compound  symmetry  experimental value  method  remark  result
monoclinic Tl2Sn2S5  C2/c, monoclinic  -  r2SCAN+rVV10  -  formation energy -0.51 eV/atom
monoclinic Y6As3P2S  C2/m, monoclinic  -  DFT (r2SCAN)  metallic, and in good metals electrons carry most of the heat  bulk over shear modulus 1.42; longitudinal sound speed 5.82 km/s; transverse sound speed 3.51 km/s; mean sound speed 3.88 km/s; Debye temperature 403 K; minimum lattice thermal conductivity 0.87 W/(m K)
triclinic Mn3S4  P-1, triclinic  -  hybrid DFT (HSE06)  -  calculated band gap 0.46 eV
Sc2CoAl4Ge2  I4/mmm  -  DFT (r2SCAN)  -  elastic constant (C11) 216 GPa; elastic constant (C12) 47.6 GPa; elastic constant (C13) 49.0 GPa; elastic constant (C33) 225 GPa; elastic constant (C44) 58.3 GPa; elastic constant (C66) 68.2 GPa
monoclinic Ag6ZnAl2  C2/c, monoclinic  -  DFT (r2SCAN)  -  states at the Fermi level 0.22 per eV per atom
A15 V3Pd  Pm-3n, cubic  -  DFT (r2SCAN)  -  net magnetic moment 0.00 μB/atom
RbK2ZnH5  I4/mcm  -  DFT (r2SCAN)  -  mean Bader charge (Rb) 0.80 e; mean Bader charge (K) 0.80 e; mean Bader charge (Zn) 0.59 e; mean Bader charge (H) -0.60 e
monoclinic Rb3PrSm2Te6  C2/m, monoclinic  -  r2SCAN+rVV10  -  hole mass (along b) 0.39 m_e; hole mass (along a) 0.39 m_e; hole mass (normal to the ab plane) 2.3 m_e
tetragonal Sr2YAu4Ga3  P-4m2, tetragonal  -  DFT (r2SCAN)  -  reflectance (450 nm) 61 %; reflectance (550 nm) 63 %; reflectance (633 nm) 63 %; reflectance (650 nm) 64 %
hexagonal La6CuTe2  P-62m, hexagonal  -  r2SCAN+rVV10  -  nearest neighbours (La–Cu) 2.98 Å; nearest neighbours (La–Te) 3.34 Å
monoclinic Fe2Ni8Ge  C2/m, monoclinic  -  DFT (r2SCAN)  -  states at the Fermi level 0.70 per eV per atom
monoclinic SrAlTaO5  C2/c, monoclinic  -  r2SCAN + spin-orbit coupling  -  valence spin splitting 0.00 meV; valence spin splitting coefficient α 0.00 eV Å; conduction spin splitting 0.00 meV; conduction spin splitting coefficient α 0.00 eV Å
orthorhombic Pd5In3  Pbam, orthorhombic  volume = 16.35 Å³/atom (diffraction)  DFT (r2SCAN)  -  volume 16.7 Å³/atom
trigonal MgTa3Fe8  P3m1, trigonal  -  DFT (r2SCAN)  -  net spin moment (with spin-orbit coupling) 15.32 μB per formula unit
tetragonal Sc4Rh5Cu  P4/mmm, tetragonal  -  DFT (r2SCAN)  -  plasma frequency 4.17 eV; rms Fermi velocity 5.19 ×10⁵ m/s; resistivity times mean free path 16.0 ×10⁻¹⁶ Ω m²; lowest plasma frequency 3.80 eV; highest plasma frequency 4.83 eV; resistivity times mean free path along best axis 13.0 ×10⁻¹⁶ Ω m²
CaY2S4  Pnma  -  DFT (r2SCAN)  -  elastic constant (C11) 108 GPa; elastic constant (C12) 38.6 GPa; elastic constant (C13) 50.1 GPa; elastic constant (C22) 142 GPa; elastic constant (C23) 31.8 GPa; elastic constant (C33) 108 GPa
orthorhombic La3Zn  Immm, orthorhombic  -  DFT (r2SCAN)  -  permittivity at 633 nm (ε1) -13; permittivity at 633 nm (ε2) 25
orthorhombic MnCoSn  Pmmn, orthorhombic  -  DFT (r2SCAN)  -  formation energy -0.02 eV/atom
cubic V23C6  Fm-3m, cubic  -  DFT (r2SCAN)  -  bulk modulus 238 GPa
tetragonal YCuGa2Al  I-4m2, tetragonal  -  DFT (r2SCAN)  metallic, and in good metals electrons carry most of the heat  bulk over shear modulus 1.50; longitudinal sound speed 5.49 km/s; transverse sound speed 3.26 km/s; mean sound speed 3.61 km/s; Debye temperature 414 K; minimum lattice thermal conductivity 0.99 W/(m K)
rhombohedral Na4ErY3Se8  R-3m, rhombohedral  -  r2SCAN+rVV10 shifted to the HSE06 gap  -  refractive index at 589 nm (across c) 2.56; refractive index at 589 nm (along c) 2.39
RbNaAl2Cl8  R-3  -  r2SCAN+rVV10  -  mean Bader charge (Rb) 0.89 e; mean Bader charge (Na) 0.89 e; mean Bader charge (Al) 2.46 e; mean Bader charge (Cl) -0.84 e
monoclinic Sr8ZnIn2  C2/m, monoclinic  -  DFT (r2SCAN)  -  bulk modulus 18 GPa
HfNi6Sn  P4/mmm  -  DFT (r2SCAN)  -  absorption of a small sphere in water (400 to 700 nm) 16 μm²/μm³; absorption of a small sphere in water (700 to 1350 nm) 2.8 μm²/μm³